BaCdOS [P63mc] was studied in HSE06+BSE, where its refractive index at λ = 589 nm from the Bethe–Salpeter equation equals 2.501. monoclinic Al<sub>2</sub>Ge<sub>2</sub>O<sub>7</sub> [C2/m] was studied in HSE06+BSE, where its refractive index at λ = 589 nm from the Bethe–Salpeter equation equals 1.893. Within HSE06+BSE, tetragonal MgO [P4<sub>2</sub>/mnm] is found to have a refractive index at λ = 589 nm from the Bethe–Salpeter equation of 1.816. In the lab, MgO (Fm-3m) shows a refractive index of 1.715 (at 1529.52 nm, 296.45 K). Within HSE06+BSE, cubic BN ((111)-plane biaxial strain: -1%) is found to have a refractive index at λ = 589 nm from the Bethe–Salpeter equation of 2.241. Measurements on unstrained BN (zincblende, F-43m) find a refractive index of 2.117 (nominally at 540-590 nm). orthorhombic BeCsBr<sub>3</sub> [Cmc2<sub>1</sub>] was studied in G0W0+BSE, where its refractive index at λ = 589 nm from the Bethe–Salpeter equation equals 1.715. wurtzite AlN [P63mc] (-1% uniaxial strain along [0001]) was studied in HSE06+BSE, where its refractive index at λ = 589 nm from the Bethe–Salpeter equation equals 2.204. When unstrained AlN (wurtzite, P63mc) is measured, the refractive index is 2.1 (at 555 nm, 300 K). orthorhombic Al<sub>2</sub>GaN<sub>3</sub> [Immm] ((010)-plane biaxial strain: +0.75%) was studied in G0W0+BSE, where its refractive index at λ = 589 nm from the Bethe–Salpeter equation equals 2.380. Experiment gives Al2GaN3 (alloy, P63mc) a refractive index of 2.211 (film, along c, prism coupling at 632.8 nm). Within HSE06+BSE, trigonal ordered Ga<sub>0.5</sub>Al<sub>0.5</sub>N [P3m1] is found to have a refractive index at λ = 589 nm from the Bethe–Salpeter equation of 2.374. Within HSE06+BSE, SiC [P42/mnm] is found to have a refractive index at λ = 589 nm from the Bethe–Salpeter equation of 2.669. As measured, SiC (α, P63mc) has a refractive index of 2.68. Within HSE06+BSE, trigonal AlB<sub>2</sub>N<sub>3</sub> [P3m1] (pressurized to 1.5 GPa) is found to have a refractive index at λ = 589 nm from the Bethe–Salpeter equation of 2.204. Within HSE06+BSE, wurtzite MgTe is found to have a refractive index at λ = 589 nm from the Bethe–Salpeter equation of 2.768. Ga<sub>2</sub>ZnO<sub>4</sub> spinel was studied in HSE06+BSE, where its refractive index at λ = 589 nm from the Bethe–Salpeter equation equals 1.996. Measurements on it find a refractive index of 1.948 (spinel, single crystal, at 600 nm, ellipsometry). NaLiTe [F-43m] was studied in HSE06+BSE, where its refractive index at λ = 589 nm from the Bethe–Salpeter equation equals 2.613. Within G0W0+BSE, monoclinic Ca<sub>5</sub>SrO<sub>6</sub> [C2/m] ((001)-plane biaxial strain: -0.5%) is found to have a refractive index at λ = 589 nm from the Bethe–Salpeter equation of 1.937. monoclinic CdSr<sub>5</sub>O<sub>6</sub> [C2/m] was studied in HSE06+BSE, where its refractive index at λ = 589 nm from the Bethe–Salpeter equation equals 2.120. Within G0W0+BSE, orthorhombic ScLaO<sub>3</sub> [Pnma] (uniaxial [010] strain of +2.4%) is found to have a refractive index at λ = 589 nm from the Bethe–Salpeter equation of 2.103. In the lab, ScLaO3 (Pnma) shows a refractive index of 2.11 (film, ellipsometry at 400 nm). tetragonal SiS2 [I-42d] (+1.6% biaxial strain in the (100) plane, other dimensions held) was studied in HSE06+BSE, where its refractive index at λ = 589 nm from the Bethe–Salpeter equation equals 2.483. hexagonal AlNaAsH [P6<sub>3</sub>mc] (uniaxial [11-20] strain of -1%) was studied in G0W0+BSE, where its refractive index at λ = 589 nm from the Bethe–Salpeter equation equals 2.795. Within HSE06+BSE, tetragonal AlLiS<sub>2</sub> [I-42d] is found to have a refractive index at λ = 589 nm from the Bethe–Salpeter equation of 2.197. LaBiAl2O6 [Imm2] (+3% uniaxial strain along [100]) was studied in HSE06+BSE, where its refractive index at λ = 589 nm from the Bethe–Salpeter equation equals 2.336. Within G0W0+BSE, cubic Na<sub>3</sub>TeF [Pm-3m] (pressurized to 6 GPa) is found to have a refractive index at λ = 589 nm from the Bethe–Salpeter equation of 2.137. rock salt ZnO was studied in HSE06+BSE, where its refractive index at λ = 589 nm from the Bethe–Salpeter equation equals 2.227. When ZnO (zincite, P63mc) is measured, the refractive index is 2.013 (at 589 nm). Within HSE06+BSE, orthorhombic ZnBeS<sub>2</sub> [Pmn2<sub>1</sub>] is found to have a refractive index at λ = 589 nm from the Bethe–Salpeter equation of 2.571. Sr2ScTaO6 [P4/mmm] (on the lattice of Ba2ScTaO6) was studied in HSE06+BSE, where its refractive index at λ = 589 nm from the Bethe–Salpeter equation equals 2.240. Within HSE06+BSE, rhombohedral Hf<sub>2</sub>SrBaO<sub>6</sub> [R3] (pressurized to 5 GPa) is found to have a refractive index at λ = 589 nm from the Bethe–Salpeter equation of 2.044. tetragonal Ga<sub>2</sub>ZnSiN<sub>4</sub> [I-42m] was studied in G0W0+BSE, where its refractive index at λ = 589 nm from the Bethe–Salpeter equation equals 2.239. hexagonal YSH [P-6m2] ((11-20)-plane biaxial strain: +0.8%) was studied in HSE06+BSE, where its refractive index at λ = 589 nm from the Bethe–Salpeter equation equals 3.000. orthorhombic ordered Mg<sub>0.4</sub>Zn<sub>0.6</sub>S [Imm2] was studied in HSE06+BSE, where its refractive index at λ = 589 nm from the Bethe–Salpeter equation equals 2.396. Within HSE06+BSE, Mg2SiO4 [Fd-3m] (+3% uniaxial strain along [111]) is found to have a refractive index at λ = 589 nm from the Bethe–Salpeter equation of 1.749. When unstrained Mg2SiO4 (forsterite) is measured, the refractive index is 1.67 (at 589 nm, single value for birefringent crystal). cubic ordered Mg<sub>0.75</sub>Zn<sub>0.25</sub>O [Pm-3m] (pressurized to 15 GPa) was studied in HSE06+BSE, where its refractive index at λ = 589 nm from the Bethe–Salpeter equation equals 1.830. Within HSE06+BSE, AgBS2 [I-42d] is found to have a refractive index at λ = 589 nm from the Bethe–Salpeter equation of 2.846. monoclinic InYGe<sub>2</sub>O<sub>7</sub> [C2] ((001)-plane biaxial strain: +1%) was studied in HSE06+BSE, where its refractive index at λ = 589 nm from the Bethe–Salpeter equation equals 1.953.